First-principles data

According to optB88-vdW, SiBr4 in C2/c, monoclinic (at 8 GPa) has a calculated band-gap energy of 3.87 eV. At the MGGAC level, Sn4Si7C in P3m1, trigonal shows a calculated band-gap energy of 0.00 eV. At the LMBJ level, ZnSnP2 in Aem2, orthorhombic shows a calculated band-gap energy of 1.12 eV. In experiments on ZnSnP2 (I-42d), the band gap is 1.66 eV (298 K, direct). At the LDA level, Na2YSbO4 in P2/m, monoclinic shows a calculated band-gap energy of 1.32 eV. At the MN12-SX level, HgZn3S4 in P3m1, trigonal shows a calculated band-gap energy of 1.76 eV. At the BEEF-vdW level, Ir3B2 in Imma, orthorhombic (-1% uniaxial strain along [001]) shows a calculated band-gap energy of 0.00 eV. At the PBEsol level, Cu3SbSe4 in I-42m (-0.75% biaxial strain in the (110) plane) shows a calculated band-gap energy of 0.00 eV. Measurements on unstrained Cu3SbSe4 (I-42m) find a band gap of 0.3 eV (polycrystal, Goldsmid-Sharp thermal gap from the measured Seebeck maximum). At the HSE06 level, Ba2PtCoSb2 in P-6m2, hexagonal shows a calculated band-gap energy of 0.00 eV. According to MS-PBEl, Ni4PtAl5 in P4/mmm has a calculated band-gap energy of 0.00 eV. At the PBE0 level, C50H48N6O2 in P-1, triclinic shows a calculated band-gap energy of 1.79 eV. According to PBEsol0, C3H3IO2 in Cmce, orthorhombic has a calculated band-gap energy of 4.41 eV. At the r2SCAN level, MoBr4 in C2/m, monoclinic shows a calculated band-gap energy of 0.00 eV.